Calculations on Sr5Ga9 (Cmcm) with r²SCAN yield an E_form of -0.55 eV per atom.
Calculations on Cr3Mn3Ni16Si7 (R3m) with r²SCAN yield an E_form of -0.47 eV per atom.
With r2SCAN+U, we obtain for SrCoO3 (C2/c) an E_form of -1.94 eV per atom.
With r²SCAN, we obtain for Ba8PdPtAu2 (P2/m) an E_form of -0.58 eV per atom.
With r²SCAN, we obtain for Ba3AlSn3 (C2/m) an E_form of -0.70 eV per atom.
Calculations on Ni2AuGa2 (P4/mbm) with r²SCAN yield an E_form of -0.26 eV per atom.
With r²SCAN, we obtain for Pd6ZnAs (P4/mmm) an E_form of -0.28 eV per atom.
Calculations on Ti4Rh5Zn (P4/mmm) with r²SCAN yield an E_form of -0.79 eV per atom.
Calculations on Sr9In4 (I4/m) with r²SCAN yield an E_form of -0.39 eV per atom.
With r2SCAN+rVV10, we obtain for CsDyS2 (P63/mmc) an E_form of -2.18 eV per atom.
Calculations on CsCuBrF2 (Cmcm) with r2SCAN+U yield an E_form of -1.90 eV per atom.
With r²SCAN, we obtain for Ti5NbNi4 (P4/mmm) an E_form of -0.26 eV per atom.
With r²SCAN, we obtain for Na2Sc2Sb2O (I4/mmm) an E_form of -1.54 eV per atom.
With r²SCAN, we obtain for CaAg2 (Cmcm) an E_form of -0.25 eV per atom. In the lab, CaAg2 (Imma) shows a formation enthalpy of -72 kJ/mol (by solution calorimetry).
With r²SCAN, we obtain for Hf3Zr5N8 (R-3m) an E_form of -1.92 eV per atom.
Calculations on YZr2Zn6 (P6/mmm) with r²SCAN yield an E_form of -0.36 eV per atom.
Calculations on Ir6GaAl5 (Cmmm) with r²SCAN yield an E_form of -0.93 eV per atom.
With r2SCAN+rVV10, we obtain for Ag3ThBr2Cl6 (C2/m) an E_form of -1.32 eV per atom.
With r²SCAN, we obtain for ZrRhZn4 (F-43m) an E_form of -0.37 eV per atom.
With r²SCAN, we obtain for La2Cu3Ga4Sn (P-4m2) an E_form of -0.52 eV per atom.
With r2SCAN+rVV10, we obtain for SrPt2SnBi (P21/m) an E_form of -0.75 eV per atom.
Calculations on La6IrPt5 (C2/m) with r²SCAN yield an E_form of -1.16 eV per atom.
With r²SCAN, we obtain for Na2CrVN4 (I-4) an E_form of -0.68 eV per atom.
Calculations on SrCa2Ag2Sn2 (R-3m) with r²SCAN yield an E_form of -0.57 eV per atom.